GGA-PBEsol gives tetragonal iron thorium nitride (FeTh2N4) (I4/mmm, no. 139) a bulk modulus of 230 GPa.
AFQMC on the volume (with the RPA's size correction) gives orthorhombic BeSiN2 a volume from auxiliary-field quantum Monte Carlo of 8.37 Å³/atom, an auxiliary-field quantum Monte Carlo correction to the volume of 0.5 % and a bulk modulus from auxiliary-field quantum Monte Carlo of 231 GPa. In experiments on it, the volume is 8.36 Å³/atom (diffraction).
r²SCAN gives tetragonal LaMnNi2 intermetallic (P-4m2, no. 115) a formation energy of -0.27 eV atom⁻¹.
PBEsol+DMFT at 600 K with a fixed double counting gives cubic iron gallium germanide (Fe3Ga4Ge3) (Im-3m, no. 229) (double counting: fixed, bands: pbesol, kelvin: 600) a smaller of the magnetic-ion shares of the valence and conduction band edge states in DMFT, taken as 0 when no gap exists or a wide band sets it of 0.00 %.
r²SCAN gives triclinic Cu6ZnSn intermetallic (P-1, no. 2) a formation energy of -0.01 eV atom⁻¹.
r2SCAN+rVV10 predicts that a (101)-oriented surface of orthorhombic potassium thallium bromide (KTlBr4) (P2_12_12_1, no. 19) has an ionization potential (IP) of 6.69 eV.
r2SCAN+rVV10 gives triclinic magnesium molybdenum fluoride (MgMoF8) (P-1, no. 2) a formation energy of -2.93 eV atom⁻¹.
GGA-PBEsol gives a (02-21)-oriented surface of rhombohedral Nb2Mn3Be intermetallic (R-3m, no. 166) (no spin) a surface energy per unit area of 3.34 J m⁻².